Simulation summary

## MgGa2S4 (C2/c)
HSEsol results
computed Eg: 3.23 eV

## monoclinic In₂Li₂GeSe₆ (No. 9), after r2SCAN+rVV10 structural relaxation
r²SCAN with spin-orbit coupling results
computed Eg: 1.60 eV
observed: band gap = 2.3 eV

## triclinic Ba₂B₁₀O₁₇ (No. 2), using the r²SCAN-relaxed structure
DD-r²SCANH with spin-orbit coupling results
computed Eg: 9.80 eV

## NdVO4 (I41/amd), on the r2SCAN structure
DD-RSH-CAM results
remark: 4f levels left out
computed Eg: 6.21 eV
observed: optical gap = 3.72 eV (zircon, single crystal, 298 K, direct, from Urbach-edge fit, optical absorption)

## tetragonal cadmium diphosphide
DFT (LDA) results
computed Eg: 1.34 eV
observed: band gap = 2.02 eV (single crystal, 293 K)

## filled skutterudite CeFe4P12 (Im-3)
r²SCAN-L results
computed Eg: 0.45 eV
observed: band gap = 0.15 eV (optical spectroscopy)

## monoclinic CoP₂ (cobalt diphosphide) (No. 14)
PBE0 results
computed Eg: 1.18 eV
observed: band gap = 0.34 eV (powder, temperature dependence of resistivity)

## monoclinic CrCl₃ (chromium trichloride) (No. 12)
DFT (LDA) results
computed Eg: 1.55 eV
observed: optical gap = 3.1 eV (monoclinic layered, optical transmission)

## wurtz-stannite GaCd₂AgS₄, using the r²SCAN-relaxed structure
an optimally tuned hybrid with spin-orbit coupling results
computed Eg: 2.66 eV
observed: band gap = 2.28 eV (single crystal, 297 K, optical absorption edge)

## cubic TlCl (thallous chloride) (No. 221), after r2SCAN+rVV10 structural relaxation
hybrid DFT (HSE06) results
computed Eg: 2.73 eV
observed: band gap = 3.22 eV (indirect)

## TlSe-type thallium indium ditelluride
HSE06, corrected for spin-orbit coupling results
computed Eg: 0.98 eV
observed: band gap = 0.86 eV (indirect)

## tetragonal ThOS (thorium oxysulfide) (No. 129)
MS2 results
computed Eg: 1.35 eV
observed: band gap = 2.22 eV (single crystal, single-crystal optical absorption)